compound & symmetry & case & method & volume [Å³/atom] & experiment \\
\hline
15R-zinc sulfide & - & - & r2SCAN+D3(BJ) & 19.3 & volume 19.85 Å³/atom (15-layer polytype, diffraction) \\
ordered Ga$_{0.5}$Al$_{0.5}$Sb & F$\bar{4}$3m & - & DFT (LDA) & 28.3 & - \\
Ag$_{9}$CuIn$_{2}$Sn$_{4}$ intermetallic & Cm & uniaxial [100] strain of +1% & DFT-PBEsol & 19.0 & - \\
rock-salt tin selenide & - & - & optB88-vdW & 29.0 & volume 27.27 Å³/atom (diffraction) \\
titanium palladium germanide (TiPdGe$_{2}$) & Pmn2$_{1}$ & - & DFT-PBEsol & 15.6 & - \\
NbMn3P4O16 & Pm & - & PBE+U & 13.1 & - \\
ordered Mg$_{0.5}$Zn$_{0.5}$O & C2/m & - & DFT-PBEsol & 9.5 & - \\
AuGaTe2 & R-3m & at 2 GPa & PET-OMat-S (machine-learned potential) & 24.3 & - \\
AsGa$_{3}$P$_{2}$ & Cc & - & GFN1-xTB (tight binding) & 22.9 & - \\
CdHg$_{4}$SeTe$_{4}$ & R3m & - & Stillinger-Weber (force field) & 32.6 & - \\
KLaSn2O6 & P4/mmm & - & MACE-MPA-0+D3(BJ) (machine-learned potential) & 13.6 & - \\
potassium hexafluorosilicate & Fm$\bar{3}$m & -1% equibiaxial strain in (111) & PET-MAD-S 1.6+D3(BJ) (machine-learned potential) & 13.9 & unstrained K2SiF6 (Fm-3m): volume 14.99 Å³/atom (diffraction) \\
In4AlSb5 & R3m & - & PET-MAD-S 1.6+D3(BJ) (machine-learned potential) & 33.3 & - \\
AsBrHgZn & P3m1 & - & SevenNet-l3i5 (machine-learned potential) & 28.9 & - \\
ordered GaAs$_{0.6}$Sb$_{0.4}$ & C2 & - & DFT-PBE & 26.1 & - \\
B2 AuZn & Pm-3m & - & WC & 15.3 & volume 15.48 Å³/atom (diffraction) \\
magnesium zinc hafnium oxide (MgZnHf$_{2}$O$_{6}$) & R3 & -2.4% equibiaxial strain in (0001) & PET-OMAD-S (machine-learned potential) & 11.1 & - \\
ordered InP$_{0.5}$As$_{0.5}$ & Pmn2$_{1}$ & - & DFT (LDA) & 26.1 & - \\
Cu2MgSiO4 & P-3m1 & at 3 GPa & SevenNet-0 (machine-learned potential) & 10.6 & - \\
scandium manganese aluminum oxide (ScMn$_{4}$AlO$_{7}$) & P6$_{3}$/mmc & - & PBE+U & 12.7 & - \\
Al2PAs & F-43m & - & MACE-MPA-0 (machine-learned potential) & 21.9 & - \\
Al$_{4}$As$_{2}$PSb & P3m1 & - & GFN1-xTB (tight binding) & 22.4 & - \\
RuCoCu$_{4}$Al$_{6}$ intermetallic & P2/m & at p = 4.5 GPa & DFT-PBEsol & 13.1 & - \\
magnesium titanate & R3m & - & rigid-ion Morse (force field) & 11.4 & MgTiO3 (R-3): volume 10.25 Å³/atom (diffraction) \\